Pr4Cu2O7 (space group C2/m) was studied in r²SCAN+rVV10 (remark: 4f levels left out), where its computed band-gap energy equals 1.92 eV. Ag2FeSnTe4 (space group I-42m) was studied in r2SCAN, where its phonon mean free path at 50% cumulative lattice thermal conductivity at 300 K (BTE, r2SCAN) equals 91.9 nm and its 4-phonon to total scattering rate ratio for heat-carrying modes (phonon BTE, r2SCAN, 300 K) equals 24.4 %. Within HSE06, ordered ZnTe0.75Se0.25 (space group R3m) is found to have a V/N of 27.6 Å3/atom. Nb4H3Se2S6 (space group P63/mmc) was studied in r²SCAN+rVV10 (remark: the magnetic order is undecided), where its site magnetic moment (max.) equals 0.09 μB, its saturation magnetisation μ_0M_s equals 0.04 T and its magnitude of the spin polarization at the Fermi level equals 66 %. Within HSE06, Sc2Mo3O12 (space group Pbcn) is found to have a computed lowest direct bandgap of 5.25 eV and a computed SOC-corrected band gap of 5.14 eV. LiScSeS (space group R3m) was studied in at 0 K, r²SCAN, where its maximum clamped Pockels coefficient r^S equals 2.02 pm/V, its clamped (n³r/ε)_max with ε along the field equals 1.77 pm/V and its largest product of refractive index cubed and clamped Pockels coefficient equals 38.0 pm/V. TbS2 (space group P21/c) was studied in HSE06 (remark: 4f levels left out), where its computed band-gap energy equals 0.99 eV. Within r2SCAN, a VCrC(112) slab (space group P21212) is found to have an E_surf of 2.88 J/m2. Experimentally, YTaO4 (P2/c) has a volume of 12.21 Å³/atom (diffraction). M'-YTaO4 was studied in r2SCAN, where its V/N equals 12.3 Å3/atom. Within r²SCANh, ZnAl2Te4 (space group I-4) is found to have a static dielectric constant ε_0 of 9.3. Within r²SCAN+rVV10, with independent particles, La3ZrSb5 (space group P63/mcm) is found to have an extinction coefficient k of the film at 193 nm of 2.33, a Re(ñ) of the film at 193 nm of 1.18 and a thickness giving an optical density (OD) of 3 at a wavelength of 193 nm of 48 nm. Within r²SCAN+rVV10, an Ac3Zn2Si4(001) slab (space group C2/m) is found to have an E_surf of 1.14 J/m2. Within r2SCAN, ScNbGe (space group I4/mmm) is found to have a ΔE_f of -0.70 eV/atom. Within r²SCAN+rVV10, a Hf2CuSi4(150) slab (space group Cmcm) is found to have a vacuum work function of 4.66 eV. MnNi6Zn (space group P4/mmm) was studied in phonons alone in PBEsol, with the spins held in order, at 300 K, where its phonon-limited electron mean free path at 300 K equals 19.9 nm and its phonon-limited electrical resistivity at 300 K equals 6.72 μΩ cm. Zn2Ti3O8 (space group P63mc) was studied in r²SCAN+U, where its four-phonon scattering fraction for heat-carrying modes at 300 K from the Boltzmann transport equation with r2SCAN+U equals 14.3 %.